Computed values

## CaCu2HfS4 (I222, #23), at 3 GPa
HSE results
calculated smallest direct gap: 1.593 eV
median optical excitation energy: 5.499 eV

## Pd2Co3Ni2 (R3m, #160)
EAM (force field) results
volume per atom: 12.4 Å³ per atom

## Mn3Sn2 (Pnma, #62), -1.5% biaxial strain parallel to (001)
HSE12 results
DOS near E_F (about ±0.4 eV): 0.285 states/eV per atom
DOS spin polarization near E_F: -2.85 %
largest local spin magnetic moment μ_spin: 4.425 Bohr magnetons
measured: unstrained Mn3Sn2 (Pnma): ordered moment = 3 μB (powder, for Mn, neutron diffraction at low temperature)

## PdPt5B2 (Immm, #71)
MACE-MPA-0 (machine-learned potential) results
B_0: 223 GPa

## LuVNO (P4/mmm, #123)
GGA-PBEsol results
total magnetic moment per atom: 0.00 μ_B/atom

## Cr2TiTe2Se2 (Cm), -1.5% uniaxial strain along [100], other dimensions held
r²SCAN results
total magnetic moment per atom: 1.12 μ_B/atom

## BaSbTe2F (P21/c)
r²SCAN+D3(BJ)-ATM results
volume per atom: 32.0 Å³ per atom

## YTaN2O (Ima2, #46)
r²SCAN results
remark: doubtful: it includes the strain energy of another functional's geometry
structural energy difference relative to the Fmmm form: -42.32 meV per atom

## NbPtCu4 (F-43m, #216), +2.4% biaxial strain parallel to (001)
r²SCAN results
volume per atom: 13.2 Å³ per atom

## Zr8In4GaSn3 (I4/mmm, #139)
PET-OMat-S (machine-learned potential) results
remark: without LO-TO splitting
ω_max(Γ): 208 cm^-1

## Cu8Ge (I4/mmm, #139)
GGA-PBEsol results
E_f: -0.02 eV/atom

## HfSnZnN (Cmcm, #63)
rVV10 results
DOS near E_F (about ±0.2 eV): 0.287 states/eV per atom